triclinic AgBiP2S6 (space group P-1, no. 2) (geometry optimized at the r²SCAN+rVV10 level) was studied in PBE0 (remark: it relaxed far from the starting structure), where its theoretical energy gap equals 2.6 eV. Experimentally, it has a band gap of 1.7 eV (powder, 295 K, diffuse reflectance).
Within B3LYP, UO2 (space group Fm-3m) (on the r2SCAN+U structure) is found to have a theoretical energy gap of 2.6 eV. Experiment gives it a band gap of 2.3 eV.
gamma-InSe was studied in r2SCAN, where its theoretical energy gap equals 0.9 eV. Experimentally, it has a band gap of 1.32 eV (rhombohedral, indirect).
CdSiP2 chalcopyrite was studied in HSEsol, where its theoretical energy gap equals 1.9 eV. As measured, it has a band gap of 2.34 eV (chalcopyrite, single crystal, 300 K, optical absorption edge).
Within SCAN, B1 SrO is found to have a theoretical energy gap of 3.8 eV. As measured, it has a band gap of 6.0 eV (NaCl type, approximate).
jeppeite (K2Ti6O13) was studied in r²SCAN+rVV10, where its theoretical energy gap equals 3.3 eV. Measurements on it find a band gap of 3.5 eV (powder).
Within r²SCAN with its own U and V, monoclinic Li2MoO3(TeO3) (space group P21/c, no. 14) (geometry: r2SCAN) is found to have a theoretical energy gap of 4.0 eV.
Na2Ta4O11 (space group R-3c) (on the r2SCAN structure) was studied in QSGW, where its theoretical energy gap equals 6.5 eV. As measured, it has a band gap of 4.3 eV (powder).
CdCl2-type NiCl2 was studied in vdW-DF2, where its theoretical energy gap equals 1.3 eV. When it is measured, the band gap is 4.7 eV.
Within r²SCANh, cubic pyrochlore Cd2Re2O7 is found to have a theoretical energy gap of 0.0 eV. In the lab, it shows a band gap of 0 eV (pyrochlore, a metal, no gap).
Within r²SCANh, orthorhombic PbVO3Cl (space group Pnma, no. 62) (geometry optimized at the r²SCAN+rVV10 level) is found to have a theoretical energy gap of 3.0 eV. When it is measured, the band gap is 2.25 eV (powder, diffuse reflectance).
kesterite Cu2ZnGeSe4 was studied in PBE0, where its theoretical energy gap equals 1.8 eV. When Cu2ZnGeSe4 (I-4) is measured, the band gap is 1.38 eV (powder, diffuse reflectance).
bismuthinite (Bi2S3) (space group Pnma, no. 62) was studied in r²SCAN+rVV10, corrected for spin-orbit coupling, where its theoretical energy gap equals 1.1 eV. Experimentally, it has a band gap of 1.26 eV (powder, 295 K, diffuse reflectance).
Within r²SCAN0, GdScS3 (space group Pnma) is found to have a theoretical energy gap of 3.8 eV. Experiment gives it a band gap of 2.1 eV (optical band gap).
Cu2CoSnS4 (space group I-42m) (on the r2SCAN structure) was studied in G0W0@HSE06, where its theoretical energy gap equals 1.4 eV.
NdN (space group Fm-3m) (on the r2SCAN structure) was studied in HISS (remark: 4f levels left out), where its theoretical energy gap equals 1.0 eV.
Within r²SCANh, zinc blende CdSe (space group F-43m, no. 216) is found to have a theoretical energy gap of 1.6 eV. Experiment gives it a band gap of 1.7 eV (zincblende, 300 K).
Within r²SCAN+D3, orthorhombic Dy4GaSbS9 (space group Aea2, no. 41) (remark: 4f levels left out) is found to have a theoretical energy gap of 2.6 eV. Measurements on it find a band gap of 2.58 eV (orthorhombic).
Within CAM-B3LYP, monoclinic Pb5S2I6 (space group C2/m, no. 12) (geometry optimized at the r²SCAN+rVV10 level) is found to have a theoretical energy gap of 5.0 eV. Experiment gives it an optical gap of 2.0 eV (single crystal, 298 K, approximate value, reflectance).
monoclinic CuP2 (space group P21/c, no. 14) was studied in B3LYP, where its theoretical energy gap equals 2.0 eV. When it is measured, the band gap is 1.51 eV (optical absorption edge at room temperature).
B1 RbF was studied in HSE06, where its theoretical energy gap equals 7.5 eV. When it is measured, the optical gap is 9.5 eV (lowest absorption peak).
Within HSE06+D3, kyawthuite (BiSbO4) is found to have a theoretical energy gap of 4.5 eV.
CaTa4O11 (space group P6322) (on the r2SCAN structure) was studied in HISS, where its theoretical energy gap equals 5.9 eV. In the lab, CaTa4O11 (P6322) shows a band gap of 4.4 eV (powder).
Within G0W0@r²SCAN with spin-orbit coupling, VOCl (space group Pmmn) (on the r2SCAN+U+rVV10 structure) is found to have a theoretical energy gap of 2.2 eV. In experiments on it, the band gap is 2.0 eV (bulk).
Within HSE06, corrected for spin-orbit coupling, KI (space group Fm-3m) is found to have a theoretical energy gap of 4.5 eV. As measured, it has a band gap of 6.3 eV (rocksalt, 80 K, direct, Γ15(3/2)-Γ1 interband threshold, optical absorption).
Within LC-ωPBE, orthorhombic Rb2AgVS4 (space group Fddd, no. 70) (geometry optimized at the r²SCAN+rVV10 level) is found to have a theoretical energy gap of 7.1 eV.
Within HSE06 with spin-orbit coupling, orthorhombic PbCuAsS3 (space group Pmn21, no. 31) (geometry: r2SCAN) is found to have a theoretical energy gap of 1.2 eV. Experiment gives it a band gap of 1.33 eV (295 K).
Within PBE0, orthorhombic Sr4V2O4(Se2O5)(SeO3)4 (space group Fdd2, no. 43) (geometry: r2SCAN) is found to have a theoretical energy gap of 4.9 eV. Experiment gives it a band gap of 2.66 eV (powder, UV-vis diffuse reflectance).
monoclinic Tl2Hg3Se4 (space group C2/c, no. 15) (geometry optimized at the r²SCAN+rVV10 level) was studied in LC-ωPBE, where its theoretical energy gap equals 6.1 eV. As measured, it has an optical gap of 1.57 eV (at an unstated temperature).
rhombohedral Ag5IO6 (space group R-3c, no. 167) (geometry: r2SCAN) was studied in r²SCANh, where its theoretical energy gap equals 1.0 eV. Experiment gives Ag5IO6 (R-3c) a band gap of 1.4 eV (optical).
hexagonal LaBr3 (geometry optimized at the r²SCAN+rVV10 level) was studied in an optimally tuned hybrid with spin-orbit coupling, where its theoretical energy gap equals 5.6 eV. Experimentally, it has an optical gap of 5.4 eV (10 K, synchrotron luminescence excitation spectra).
Within G0W0@r²SCAN, SrGa2S4 (space group Fddd) (on the r2SCAN structure) is found to have a theoretical energy gap of 4.7 eV. In the lab, it shows a band gap of 4.4 eV (orthorhombic).